Measurements on NiAu (alloy, Fm-3m) find a Young's modulus of 101 GPa (compression test). According to r2SCAN, tetragonal NiAu (space group P4/nmm, #129) has an elastic shear modulus of 34 GPa and a modulus of elasticity in tension of 94 GPa.

When MoB2 (P6/mmm) is measured, the formation enthalpy is -96.2 kJ/mol (hexagonal, 298 K). According to r2SCAN, α-molybdenum diboride (space group P6/mmm, #191) has an enthalpy of formation of -0.27 eV/atom.

At the r2SCAN level, tetragonal MoRh6Sn (space group P4/mmm, #123) shows a lowest formation energy of an AB + BA antisite defect pair of 0.62 eV.

At the r2SCAN+rVV10 level, monoclinic ZnSbO2Cl (space group P21/c, #14) shows a theoretical band gap Eg of 3.54 eV.

According to r2SCAN, triclinic Zr48CoSi15 (space group P1, #1) has a bulk modulus B of 115 GPa.

According to PBEsol, monoclinic MgV47N24 (space group Cm, #8) has a net magnetic moment μ of 0.00 Bohr magnetons per atom.

At the r2SCAN+rVV10 level, the (100) surface of FeSbS (space group P21/c) (no spin) shows a γ_surf of 1.33 J m⁻².

At the a hydrogen-like model (on r2SCAN+rVV10's band mass) level, Na_Mg in orthorhombic MgSnAsP (space group I212121, #24) (remark: a hydrogen-like estimate) shows a defect acceptor level above the valence band edge of 0.04 eV and an ionisation energy of the defect's deepest level with respect to the closer band edge of 0.04 eV.

According to r2SCAN+rVV10, trigonal Cd2AlSbSe2 (space group P3m1, #156) has a net magnetic moment μ of 0.00 Bohr magnetons per atom.

At the r2SCAN+U level, monoclinic Mg8V5O16 (space group C2/m, #12) shows an enthalpy of formation of -2.72 eV/atom.

According to PBEsol, hexagonal TiCrC2 (space group P63/mmc, #194) has an elastic shear modulus of 200 GPa and a modulus of elasticity in tension of 494 GPa.

According to r2SCAN, rhombohedral Ca3LaP3 (space group R3c, #161) has a bulk modulus B of 53 GPa.

At the r2SCAN, averaged at 300 K, over all directions level, orthorhombic CaB2C6 (space group Amm2, #38) shows a mean hole effective mass mh* of 0.18 mₑ.

At the r2SCAN level, cubic RhPtBe2 (space group Fm-3m, #225) shows an elastic shear modulus of 125 GPa and a modulus of elasticity in tension of 319 GPa.

At the RPBE level, B2 SrCd(1 1 0) (remark: relaxed again to a volume 9% larger than its try's) shows a ΔE_N (RPBE) of 0.15 eV.

At the r2SCAN+rVV10 level, hexagonal AgCd3 (space group P-6m2, #187) shows an elongation of the Wulff shape of 1, a flatness of the equilibrium crystal habit of 1.03, a percentage area of the main crystallographic form in the equilibrium habit of 29 %, an average surface energy γ_avg of the Wulff particle of 0.82 J m⁻², a 5 nm particle formation energy of 0.097 eV/atom and an equilibrium morphology sphericity of 0.92.

At the PBEsol level, rock salt titanium carbide (space group Fm-3m, #225) shows a net magnetic moment μ of 0.00 Bohr magnetons per atom.

At the the study of a defect (r2SCAN, against HSE06's band edges) level, Co_Ga in rhombohedral indium gallium zinc oxide (ZnInGaO4) (space group R3m, #160) shows an energy of formation of the defect with the Fermi energy at the gap centre, in the growth limit that favours it of 0.84 eV.

At the r2SCAN level, hexagonal CaHoCd4 (space group P6/mmm, #191) shows an elastic shear modulus of 31 GPa and a modulus of elasticity in tension of 76 GPa.

According to r2SCAN+rVV10, the (11-20) surface of Zn2TeSe (space group R3m) has a γ_surf of 0.43 J m⁻².

According to a fit to the RPA's screening (on r2SCAN's bands), tetragonal KAg2SbS4 (space group I-42m, #121) has a range-separation parameter of 1.23 Å⁻¹.

At the r2SCAN+rVV10 level, monoclinic AuSbTe (space group C2/m, #12) shows an enthalpy of formation of 0.09 eV/atom.

When Ir3Si5 (P21/c) is measured, the band gap is 1.2 eV (monoclinic, 300 K, indirect). At the HSE06 level, monoclinic Ir3Si5 (space group P21/c, #14) shows a theoretical smallest valence-to-conduction band separation at the same k-point of 1.52 eV and a theoretical E_gap with SO coupling of 1.43 eV.

According to r2SCAN, hexagonal W5N6 (space group P63/mcm, #193) has an enthalpy of formation of -0.35 eV/atom.